Calculated properties

DFT (r2SCAN) gives a neutral La-on-Ca antisite in CaLa3Se4 (Pm-3m) (32-atom cell) a mean outward shift of the defect site's first shell of neighbours of 0.081 Å and a largest shift of a host atom of 0.081 Å.
hybrid DFT (HSE06) predicts that S substituting for P (site 5 of 8) in In7GaP8 (Cm) (1 in 16) has a calculated widest gap near the Fermi level of 0.970 eV and a calculated gap between filled and empty levels of 0.000 eV.
DFT-PBEsol gives a neutral vacant Gd site (5-fold site) in monoclinic Gd₂Cl₃ (C2/m) (supercell of 30 atoms) a net spin moment of the cell of 80 μB and a largest spin moment on one atom of 7.032 μB.
DFT (LDA) gives a (1 0 1)-oriented surface of tetragonal SrRh₂Sn₂ (I4/mmm) (slab thickness = 4.1 Å) (remark: doubtful) a density of states within about 0.2 eV of the Fermi level of 0.872 states/eV per atom.
r2SCAN+SOC predicts that In at the Pd position (next to 4 Al and 8 Pd) in tetragonal TaPd₆Al (P4/mmm) (on 1 of 24 sublattice sites) has a density of states within about 0.4 eV of the Fermi level of 0.435 states/eV per atom.
vdW-DF-cx predicts that a (0 0 1)-oriented surface of monoclinic LuNbO₄ (C2/m) (slab thickness = 20.2 Å) has an ionization potential of 6.99 eV.
DFT (r2SCAN) predicts that a neutral vacant Pt site (site 3 of 3) in tetragonal Ca₂Pt₄CuGe₃ (P4̄m2) (supercell of 30 atoms) has a density of states within about 0.4 eV of the Fermi level of 0.461 states/eV per atom.
DFT (r2SCAN) predicts that a (1 1 0)-oriented surface of tetragonal VWSn (I4/mmm) (slab thickness = 4.5 Å) has a density of states within about 0.2 eV of the Fermi level of 0.692 states/eV per atom, a spin polarisation near the Fermi level of -30.95 % and a largest spin moment on one atom of 1.576 μB.
DFT (r2SCAN) gives orthorhombic ordered Ga₀.₅Al₀.₅As₀.₅Sb₀.₅ (Pmc2₁) a hole mass (harmonic mean over directions) of 0.169 m_e.
r2SCAN+SOC gives the (100) surface of NbSiSb (P4/nmm) (9.1 Å film) a density of states within about 0.2 eV of the Fermi level of 0.504 states/eV per atom.
HSE03 gives a (0001) film of CaAu3Zn3 (about 10 Å thick (on the ordered crystal's own axes)) a density of states within about 0.2 eV of the Fermi level of 0.298 states/eV per atom.
r2SCAN+D3(BJ) gives a (0 1 0)-oriented surface of monoclinic Sc₂S₃ (C2/c) (slab thickness = 21.7 Å) a surface energy of 0.71 J/m2.
rVV10 predicts that I at the S position in monoclinic LaCu₂Bi₂S₂O₄ (C2/m) (on 1 of 8 sublattice sites) (remark: doubtful: it relaxed to a cell whose proportions differ from the given one's by over 8%) has a density of states within about 0.4 eV of the Fermi level of 0.299 states/eV per atom.
PET-OMAD-S (machine-learned potential) gives hexagonal Zr₂V₃Ir (P6₃/mmc) a volume of 15.9 Å³/atom.
hybrid DFT (HSE06) gives a (1 1 0)-oriented surface of tetragonal Mo₂IrCo (P4/mmm) (slab thickness = 3.8 Å) a calculated band gap of 0.00 eV.
hybrid DFT (HSE06) gives a neutral Au antisite on the Zn site (11-fold site) in hexagonal Au₂Zn₃Sn₂ (P6₃/mmc) (42-atom cell, μi = μi(pure element)) (remark: doubtful: it includes the strain energy of another functional's geometry) a formation energy of -0.42 eV.
PBEsol+DMFT predicts that In at the Mo position in orthorhombic ZrMo₂VS₈ (Imm2) (on 1 of 4 sublattice sites) has a largest lasting moment of a d shell in the paramagnet of 0.883 μB and a largest instantaneous moment of a d shell of 1.898 μB.
DFT (r2SCAN) gives a (1 0 0)-oriented surface of tetragonal Sr₂ScO₃F (P4/nmm) (slab thickness = 8.0 Å) an ionization potential of 4.67 eV.
r2SCAN+rVV10 predicts that the (001) surface of VCr2Pt8 (Immm) (11.5 Å film) has a density of states within about 0.2 eV of the Fermi level of 0.729 states/eV per atom, a spin polarisation near the Fermi level of 40.88 % and a largest spin moment on one atom of 3.381 μB.
hybrid DFT (HSE06) predicts that a (1 0 0)-oriented surface of orthorhombic BaGa₂Si₂ (Cmcm) (slab thickness = 4.3 Å) has a work function of 3.18 eV.
hybrid DFT (HSE06) gives Rb2TeBr2Cl2I2 (C2/m) a volume of 39.3 Å³/atom.
r2SCAN+SOC gives tetragonal ordered W₀.₂₅Mo₀.₇₅Ge₁.₂₅Si₀.₇₅ (P4mm) a density of states within about 0.4 eV of the Fermi level of 0.163 states/eV per atom.
DFT-PBEsol predicts that Zr at the Mo position (site 1 of 3) in rhombohedral WMo₅N₆ (R32) (on 1 of 20 sublattice sites) has a substitution energy of -2.81 eV.
MGGAC gives a (0 0 1)-oriented surface of monoclinic In₂Al (C2/c) (slab thickness = 8.9 Å) a work function of 4.08 eV.
DFT (LDA) predicts that a (1 0 1)-oriented surface of tetragonal ordered IrIn₀.₂Ga₀.₈ (P4/mmm) (slab thickness = 11.8 Å) (remark: doubtful) has a density of states within about 0.2 eV of the Fermi level of 0.445 states/eV per atom.
DFT-PBEsol gives Mg2GeO4 (P-3m1) a bulk modulus of 113 GPa. Experiment gives Mg2GeO4 (Pnma) a bulk modulus of 120 GPa (Brillouin spectroscopy).
hybrid DFT (HSE06) gives Co substituting for Mn (site 2 of 2) in CaMn2SnO6 (R3) (1 in 8) a calculated widest gap near the Fermi level of 2.067 eV, a calculated gap between filled and empty levels of 2.067 eV, a net spin moment of the cell of 30 μB and a largest spin moment on one atom of 4.317 μB.
DFT (r2SCAN) predicts that a neutral Zr vacancy (site 1 of 3) in Zr2S3 (P-31c) (40-atom cell) has a density of states within about 0.4 eV of the Fermi level of 0.359 states/eV per atom.
SevenNet-l3i5 (machine-learned potential) gives a (0 1 0)-oriented surface of monoclinic ordered In₀.₅Ga₀.₅As₀.₇₅Sb₀.₂₅ (Cm) (slab thickness = 10.6 Å) a surface energy of 0.36 J/m2.
r2SCAN+SOC gives Si at the Ga position in tetragonal WNi₆Ga (P4/mmm) (on 1 of 4 sublattice sites) a substitution energy of -0.15 eV.
DFT (r2SCAN) gives the (0001) surface of Au3Sn3Bi (R-3) (12.1 Å film) a surface energy of 0.44 J/m2.
r2SCAN+D3(BJ) gives rhombohedral Ba₂NF (R3̄m) a formation energy of -2.02 eV/atom.